With PBE0@PBE, we obtain for Zn2SSe (Pmc21) a calculated band gap of 3.34 eV.
With LDA, we obtain for an α-CuInSe2(110) slab (8.2 Å film) a calculated band gap of 0.64 eV. In experiments on bulk CuInSe2 (I-42d), the band gap is 1.06 eV.
Calculations on an orthorhombic Cd5 S4 Se1(100) slab (Imm2, orthorhombic) (8.3 Å film) with PBEsol+D3 yield a calculated band gap of 1.60 eV.
Calculations on the (101) surface of TiV4Si3 (I4/mcm) (8.5 Å film) with LDA yield a calculated band gap of 0.00 eV.
With PBEsol, we obtain for a sheet of Al2SeS a calculated band gap of 1.71 eV.
With PBE0@PBE, we obtain for SiCO4 (C2221) a calculated band gap of 9.27 eV.
With r²SCAN, we obtain for cuprite Cu2O a calculated band gap of 0.79 eV. As measured, Cu2O (Pn-3m) has a band gap of 2.17 eV (cuprite).
With HSE06@PBE, we obtain for an orthorhombic Al2 As3 Ga1(100) slab (Imm2, orthorhombic) (6.1 Å film) a calculated band gap of 0.96 eV.
With HSE06, we obtain for monoclinic Bi1 Sb3 Se2 Te4 (Cm, monoclinic) (remark: doubtful: the gap is so narrow that the bands may be crossed or inverted) a calculated band gap of 0.06 eV.
With HSE06, we obtain for a cubic Cu4 O1 S1(110) slab (P-43m, cubic) (9.6 Å film) (remark: doubtful: the step to a band edge, which was taken from another method's bands, may not hold here) a calculated band gap of 0.87 eV.
Calculations on a sheet of orthorhombic GeS (Pnma) (1 layer) with vdW-DF yield a calculated band gap of 1.86 eV. Experimentally, GeS (Pnma) has a band gap of 1.6 eV (nanostructure, 60 layers, absorption edge).
With HSE06@PBE, we obtain for a (110) film of BP (about 10 Å thick) a calculated band gap of 1.26 eV.
With HSE06@PBE, we obtain for a two-dimensional crystal of rhombohedral Bi1 S3 Sb1 (R3m, rhombohedral) (1 layer) a calculated band gap of 1.43 eV.
With optB88-vdW, we obtain for HfGeZrTiO8 (Pm) a calculated band gap of 1.93 eV.
Calculations on cubic Cr2 Mg1 Se4 (Fd-3m, cubic) with PBEsol yield a calculated band gap of 0.71 eV.
Calculations on a tetragonal Ca1 N2(100) slab (I4/mmm, tetragonal) (5.4 Å film) with PBE yield a calculated band gap of 0.00 eV.
With WC, we obtain for orthorhombic Ca2 In1 N1 (Cmcm, orthorhombic) a calculated band gap of 0.00 eV. In the lab, Ca2 In1 N1 (Cmcm) shows a band gap of 0 eV (a metal, no gap).
With r²SCAN, we obtain for hexagonal Al1 Zr3 (P6_3/mmc, hexagonal) a calculated band gap of 0.00 eV. Experiment gives Al1 Zr3 (Pm-3m) a band gap of 0 eV (a metal, no gap).
Calculations on GeSi2N4 (Cc) with PBE yield a calculated band gap of 3.22 eV.
With rev-vdW-DF2, we obtain for a two-dimensional crystal of 3R-MoTe2 (R3m, rhombohedral) (2 layers) a calculated band gap of 0.99 eV. In experiments on MoTe2 (P63/mmc), the optical gap is 1.1 eV (nanostructure, 1 layer, absorption spectrum).
Calculations on a slab model of the (101) surface of Ba1 Mn2 P2 (about 7 Å thick) with WC yield a calculated band gap of 0.00 eV.
Calculations on trigonal Cd2 Se1 Te1 (P3m1, trigonal) with HSEsol yield a calculated band gap of 1.04 eV.
With HSEsol, we obtain for an orthorhombic As1 Ga1 In1 Sb1(010) slab (Pmm2, orthorhombic) (11.0 Å film) a calculated band gap of 0.73 eV.
Calculations on Y4Hf2TiSnO14 (C2/m) with HSEsol yield a calculated band gap of 4.69 eV.
Calculations on the (100) surface of HfO2 (Pca21) (5.2 Å film) with HSE06@PBE yield a calculated band gap of 5.84 eV. Measurements on bulk HfO2 (phase not stated) find a band gap of 5.8 eV.
With PBEsol, we obtain for the (010) surface of Ta2O5 (Pmmn) (6.6 Å film) a calculated band gap of 1.86 eV. In the lab, Ta2O5 (phase not stated) shows a band gap of 4.0 eV (n-type).
With PBE0@PBE, we obtain for a corundum-type Ga2O3(0001) slab (4.5 Å film) a calculated band gap of 4.67 eV. Experiment gives bulk Ga2O3 (α, corundum, R-3c) a band gap of 5.1 eV.
Calculations on a trigonal Al1 Ga3 In2 N6(10-10) slab (P31m, trigonal) (9.9 Å film) with PBE+D3(BJ) yield a calculated band gap of 1.25 eV.
Calculations on orthorhombic C1 Si3 (Fmm2, orthorhombic) with LDA yield a calculated band gap of 0.00 eV.
With PBE0@PBE, we obtain for Ge2AsP (Cm) a calculated band gap of 1.13 eV.
Calculations on tetragonal O2 Zr1 (P4_2/nmc, tetragonal) with PBEsol yield a calculated band gap of 3.96 eV. Experimentally, it has a band gap of 5.8 eV (tetragonal).
Calculations on an orthorhombic Nb1 O5 Ta1(100) slab (Pmn2_1, orthorhombic) (3.9 Å film) with PBE+rVV10L yield a calculated band gap of 2.73 eV.